ordered Cd$_{0.5}$Zn$_{0.5}$O in P3m1, #156 (+1.2% biaxial strain in the (0001) plane) was studied in DFT-PBEsol, where its lowest optical phonon at the zone centre (negative if imaginary) equals 65.09 cm⁻¹. ScNaZr$_2$O$_6$ in I$\bar{4}$2m, #121 was studied in optB88-vdW (remark: doubtful: it includes the strain energy of another functional's geometry), where its formation energy equals -3.39 eV per atom. Cs$_2$TlBiBr$_6$ in Fm$\bar{3}$m, #225 (+0.75% biaxial strain in the (001) plane) was studied in DFT-PBE, where its density equals 4.301 g/cm³, its mean distance to the nearest neighbour equals 3.190 Å, its shortest distance from Cs to its first shell of neighbours equals 4.288 Å, its longest distance from Cs to its first shell of neighbours equals 4.308 Å and its strain normal to the (001) plane equals -0.204 %. Within DFT (r2SCAN), In$_2$Ga$_4$As$_5$Sb in P3m1, #156 is found to have a computed band gap of 0.00 eV. Within DFT-PBEsol, Fe$_3$Pd in P$\bar{3}$m1, #164 is found to have a volume of 12.4 Å³ per atom. Experiment gives Fe3Pd (Pm-3m) a volume of 13.91 Å³/atom (diffraction). CaCu5-type LaCo5 in P6/mmm (-1.5% uniaxial strain along [1-100]) was studied in DFT (LDA), where its net magnetic moment equals 1.07 μB per atom. Measurements on unstrained LaCo5 (P6/mmm) find a saturation moment per atom of 1.41 μB (4.2 K, magnetization). Within DFT (LDA), ordered Ge$_{0.2}$Si$_{0.8}$ in R3m, #160 (+3% uniaxial strain along [0001]) is found to have a computed band gap of 0.38 eV. Experimentally, Ge0.2Si0.8 (alloy, amorphous) has an optical gap of 1.62 eV (film, hydrogenated (a-Si1-xGex:H), glow discharge). Within DFT-PBEsol, a two-dimensional crystal of CdCl$_2$ (+3% uniaxial strain in its plane, at right angles to a shortest lattice vector) is found to have an ionization potential of 7.88 eV. Within DFT-PBE, RbPdIn in F-43m (at 1.5 GPa) is found to have a lattice constant a of 7.127 Å, a density of 5.628 g/cm³, a mean distance to the nearest neighbour of 3.086 Å and a mean distance from the Rb site to its 4 nearest neighbours of 3.086 Å. Within hybrid DFT (HSE06), R-phase BiFeO$_3$ is found to have a computed band gap of 3.29 eV. MgCd3Hg3Te7 in R3m (+1% biaxial strain in the (0001) plane) was studied in DFT-PBEsol, where its energy relative to the unstrained cell equals 1.425 meV/atom and its mean in-plane stress, positive in tension equals 0.706 GPa. Within DFT-PBEsol, HfSiS in P4/nmm, #129 (+2% biaxial strain in the (001) plane) is found to have a strain normal to the (001) plane of -1.069 %. SnTeO$_4$ in Cmmm, #65 was studied in DFT-PBE, where its computed band gap equals 0.63 eV. PdAuIn$_8$ in C222, #21 was studied in DFT-PBEsol, where its density equals 8.569 g/cm³, its mean distance to the nearest neighbour equals 2.772 Å, its lattice constant a equals 6.251 Å, its lattice constant b equals 12.07 Å, its lattice constant c equals 6.276 Å and its mean distance from the In site to its 4 nearest neighbours equals 2.939 Å. ordered GaSe$_{0.625}$S$_{0.375}$ in Cm, #8 was studied in r2SCAN+D3(BJ), where its density equals 4.645 g/cm³, its mean distance to the nearest neighbour equals 2.384 Å, its lattice constant a equals 32.47 Å, its lattice constant b equals 3.689 Å, its lattice constant c equals 6.380 Å and its β of the conventional cell equals 101.1 °. TaNbO$_5$ in P2$_1$/m, #11 was studied in DFT-PBE, where its formation energy equals -2.77 eV per atom. wurtzite GaN in P63mc (+1% biaxial strain in the (0001) plane) was studied in DFT-PBE, where its strain normal to the (0001) plane equals -0.438 %. Within SCAN, TiNbAlC in P$\bar{3}$m1, #164 (+3.6% uniaxial strain along [0001]) is found to have a computed band gap of 0.00 eV. ordered ZnS$_{0.5}$Te$_{0.5}$ in P3m1, #156 (+1.12% shear strain between [1-100] and [11-20]) was studied in DFT (LDA), where its computed band gap equals 0.36 eV. In the lab, unstrained ZnS0.5Te0.5 (alloy) shows a band gap of 2.36 eV. Within SevenNet-0+D3(BJ) (machine-learned potential), Mo2S3Te in Imm2 is found to have a formation energy of -0.84 eV per atom. CuAu-ordered GaAs$_{0.5}$Sb$_{0.5}$ in P$\bar{4}$m2, #115 was studied in DFT (r2SCAN), where its lowest optical phonon at the zone centre (negative if imaginary) equals 60.76 cm⁻¹. Within PBE+D3(BJ), SrC2N2Se2 in C2/c (-2.4% uniaxial strain along [001]) (remark: doubtful) is found to have a mean electron effective mass of 1.65 electron masses. Within DFT-PBEsol, spinel MgIn2O4 in Fd-3m is found to have a computed band gap of 1.90 eV. Within DFT-PBE, a two-dimensional crystal of SnHgTeSe (+1.5% uniaxial strain in its plane, at right angles to a shortest lattice vector) (remark: doubtful) is found to have a work function of 4.65 eV.